Within rev-vdW-DF2, a 2D sheet of GeSb<sub>2</sub>Se<sub>2</sub>Te<sub>2</sub> (space group R3m) (1-layer slab) is found to have an effective mass of electrons of 0.13 m0.
rock-salt AgCl (space group Fm-3m) was studied in PBEsol0, where its calculated band gap equals 2.98 eV. Experiment gives it a band gap of 3.2 eV (indirect).
Within PBE+D3, zinc-blende GaSb (space group F-43m) is found to have a mean atomic volume of 29.7 Å3/atom.
Within HSE06@PBE, γ-LiBO<sub>2</sub> (110) (thickness t = 7.4 Å) is found to have a calculated band gap of 7.05 eV. Measurements on bulk LiBO2 (P21/c) find an optical gap of 7.56 eV (vacuum-UV transmission cutoff).